| formula | symmetry | expt. | method | mean atomic volume [A^3/atom] |
|---|---|---|---|---|
| rhombohedral LaY2Rh9 | R-3m | - | r²SCAN | 17.4 |
| tetragonal Cs2RbTaTe4 | I-42m | - | r²SCAN+rVV10 | 45.0 |
| Rb2GeO2Se | C2/m | - | r²SCAN+rVV10 | 24.7 |
| monoclinic RbPdPuTe3 | P21/m | - | r²SCAN+rVV10 | 34.4 |
| tetragonal ZrCuP | I4/mmm | - | r²SCAN | 15.1 |
| C8H8OS2 | P-1 | volume = 10.56 Å³/atom (123 K, diffraction) | r²SCAN+rVV10 | 10.1 |
| trigonal KUPuCl6 | P-31c | - | r²SCAN+U | 34.2 |
| monoclinic La4O3N2 | C2/m | - | r²SCAN | 19.4 |
| tetragonal BaFeBr4 | I4122 | - | r²SCAN+U+rVV10 | 37.4 |
| cubic Zr2MoIr | Fm-3m | - | r²SCAN | 17.9 |
| orthorhombic Zr2Fe2Al | Cmmm | - | r²SCAN | 17.1 |
| monoclinic Cr3Ir7 | C2/m | - | r²SCAN | 13.8 |
| Sr2FeWO6 | P-1 | Sr2FeWO6 (P21/c): volume = 12.57 Å³/atom (diffraction) | r²SCAN+U | 12.7 |
| trigonal LiTlPaCl6 | P-31c | - | r²SCAN+rVV10 | 30.0 |
| tetragonal Ta3W4Cr | P4/mmm | - | r²SCAN | 16.1 |
| FrCa2Ta3O10 | P4/mmm | - | r²SCAN | 14.8 |
| tetragonal ZrPd12Bi3 | P4/mmm | - | r²SCAN | 16.9 |
| HfZr2NbN | P4/mmm | - | r²SCAN | 18.0 |
| Cs3Th2PuSe6 | C2/m | - | r²SCAN+rVV10 | 33.7 |
| Rb2AgBrCl6 | I4/mmm | - | r²SCAN+rVV10 | 28.9 |
| orthorhombic ScMn6In6 | Immm | - | r²SCAN | 19.4 |
| Rb3AuBi2 | C2/c | - | r²SCAN+rVV10 | 39.1 |
| orthorhombic Ca3Zn4Ga4 | Immm | - | r²SCAN | 20.4 |
| trigonal Rh2PtZn3 | P-3m1 | - | r²SCAN | 13.5 |
| orthorhombic Y5Fe2Ag2 | Cmce | - | r²SCAN | 24.4 |
| triclinic NH4NiWSe4 | P1 | - | r²SCAN+rVV10 | 17.1 |
| tetragonal BaSrMn2O5 | P4/mmm | - | r²SCAN+U | 13.2 |
| monoclinic Cd3(AsO4)2 (cadmium orthoarsenate) | P21/c | volume = 13.91 Å³/atom (diffraction) | r²SCAN | 14.1 |
| tetragonal Ca2InGaN2 | P4mm | - | r²SCAN | 17.0 |
| tetragonal VMn2Fe5 | I4/mmm | - | r²SCAN | 12.3 |
| Ti4NiGa3 | Pmm2 | - | r²SCAN | 15.4 |
| triclinic C16H12Cl2O2S | P-1 | - | r²SCAN+rVV10 | 10.6 |